## La2ScZn (P4mm)
PBEsol results
C13: 28.97 GPa
C33: 45.63 GPa
C44: 34.80 GPa
free-carrier plasma energy averaged over all directions: 3.871 eV
ab-plane unscreened plasma frequency: 4.209 eV
bare c-axis plasma frequency ω_p,c: 3.087 eV

## Hf2CdC (R3m)
HSE06 results
calculated E_g: 0.00 eV

## V3In (Pm-3n)
PBEsol results
mean atomic volume: 14.7 Å³ per atom

## indium niobate (InNbO4) (P2/c), at 4 GPa
PBEsol results
mean atomic volume: 11.8 Å³ per atom
lab value: InNbO4 (P2/c) at ambient pressure: volume 11.96 Å³/atom (diffraction)

## ZrTi2C (Cmmm)
SevenNet-l3i5 (machine-learned potential) results
minimum optical phonon frequency ω_min at the Γ point (imaginary modes negative): 110.1 1/cm

## CrRu3 (Pm-3m)
PBEsol+DMFT results
maximum PM-phase persistent d-shell moment: 0.550 μ_B
maximum equal-time d-shell moment: 2.160 μ_B
ratio of the quasiparticle effective mass to the band mass: 1.332

## TiGeO4 (Cmmm), at 15 GPa
rigid-ion Morse (force field) results
mean atomic volume: 9.4 Å³ per atom

## Ga3PAs2 (P3m1), +1.5% uniaxial strain along [0001], other dimensions held
GFN1-xTB (tight binding) results
strain energy: 1.894 meV atom⁻¹
tension-positive uniaxial stress: 1.695 GPa

## NaLi3Br4 (Pm-3m)
r2SCAN results
S-wave velocity of the polycrystalline material: 2.262 km/s
Debye temperature from elastic constants: 264.8 K

## In3AlAs3Sb (Pmm2)
r2SCAN results
density ρ: 5.244 g/cm3
average nearest-neighbor distance: 2.588 Å
lattice parameter along the a axis: 4.313 Å
b-axis lattice constant: 8.660 Å
length of lattice vector c: 6.087 Å
Al-site bond length averaged over the 4 nearest neighbours: 2.503 Å

## HfNbV4 (F-43m)
LDA results
density of states within about 0.2 eV of the Fermi energy: 1.644 states/eV per atom

## Ag3Al (I4/mmm)
SCAN results
density of states within about 0.2 eV of the Fermi energy: 0.300 states/eV per atom
average v_F: 11.91 10⁵ m/s

## beta-silicon carbide
Tersoff (force field) results
mean atomic volume: 9.8 Å³ per atom
lab value: volume 10.35 Å³/atom (diffraction)

## Hf4CuC2S (P-6m2)
BEEF-vdW results
mean atomic volume: 15.4 Å³ per atom

## Mn3Pb (Cmcm)
SevenNet-0 (machine-learned potential) results
G_Hill: 37.30 GPa
VRH Young's modulus: 94.16 GPa
ν_H: 0.262
longitudinal sound speed in the polycrystalline material: 3.554 km/s
S-wave velocity of the polycrystalline material: 2.018 km/s
Debye temperature from elastic constants: 260.5 K

## Fr2NaGaCl3F3 (Fmm2)
PET-MAD-S 1.6 (machine-learned potential) results
formation energy from the elements: -2.42 eV atom⁻¹

## La2AuSi3 (P-6m2)
r2SCAN results
calculated E_g: 0.00 eV

## BaSrPb4Te6 (C2/m), -1.2% uniaxial strain along [010]
PET-OMAD-S (machine-learned potential) results
strain energy: 0.566 meV atom⁻¹
tension-positive uniaxial stress: -0.417 GPa

## zinc blende beryllium sulfide, +2% uniaxial strain along [001]
M06-SX results
calculated direct band gap: 7.109 eV
strain energy: 2.214 meV atom⁻¹
tension-positive uniaxial stress: 2.639 GPa

## perovskite lanthanum lutetium oxide, -1% uniaxial strain along [100]
HSE06 results
calculated E_g: 6.33 eV
lab value: unstrained LaLuO3 (perovskite, Pnma): optical gap 5.6 eV

## MgCdZn3S5 (R3m)
r2SCAN results
mean atomic volume: 21.3 Å³ per atom

## HfAu3 (R-3m)
PBEsol results
mean atomic volume: 18.0 Å³ per atom

## HfCoNiSi3 (R3m), +1% biaxial strain in the (0001) plane
LDA results
calculated E_g: 0.00 eV

## AlGa3CO4 (Cc)
r²SCAN+D4 results
average ε_∞: 3.604
polarization-averaged long-wavelength refractive index: 1.898